Simulation summary

Formula; Symmetry; Case; expt.; Theory; Remark; Highest zone-center phonon [cm-1]
chlorine; Cmce; pressure: 3 GPa; Cl (Cmce) at ambient pressure: highest zone-centre phonon = 540 cm⁻¹ (15 K, Raman spectroscopy); HSE06+D3; without LO-TO splitting; 551
BaCu2Ge; P6_3/mmc; -; -; SevenNet-l3i5 (machine-learned potential); without LO-TO splitting; 197
C4H15B11Br6Sn; P-1; -; -; rVV10; without LO-TO splitting; 3109
BiY2FeO6; R3; -; -; MACE-MPA-0 (machine-learned potential); "not the ground state; without LO-TO splitting"; 568
Co4ZnIn3; P4/mmm; -; -; PET-OMat-S (machine-learned potential); without LO-TO splitting; 218
Li2Ta2SeS3; P3m1; -; -; DFT (r2SCAN); without LO-TO splitting; 457
Ti2CrIr2NiIn2; P-4m2; -; -; DFT (r2SCAN); "doubtful; without LO-TO splitting"; 261
InB4Sb5; Imm2; -; -; PET-OMat-S (machine-learned potential); without LO-TO splitting; 568
CoAu3In4; P-3m1; -; -; PET-OMat-S (machine-learned potential); without LO-TO splitting; 215
La3In4Ge2; C2/m; -; -; MACE-MPA-0 (machine-learned potential); without LO-TO splitting; 175
Sr4Cu4AsPBi2; P-6m2; -; -; PET-MAD-S 1.6 (machine-learned potential); without LO-TO splitting; 209
NbMo6; R-3m; -; -; MACE-MPA-0 (machine-learned potential); without LO-TO splitting; 245